Simulation summary

La2S2Te (I4/mmm)
functional: DFT (PBEsol)
volume per atom: 29.0 A^3/atom

rock-salt magnesium telluride
functional: CHGNet 0.3.0 (machine-learned potential)
volume per atom: 26.9 A^3/atom
experimental value: MgTe (P63mc): volume 33.00 Å³/atom (diffraction)

BaGe3Te4 (Pm, #6)
functional: DFT (PBEsol)
volume per atom: 29.9 A^3/atom

YAlB2O6 (R-3, #148)
functional: r2SCAN meta-GGA
volume per atom: 9.7 A^3/atom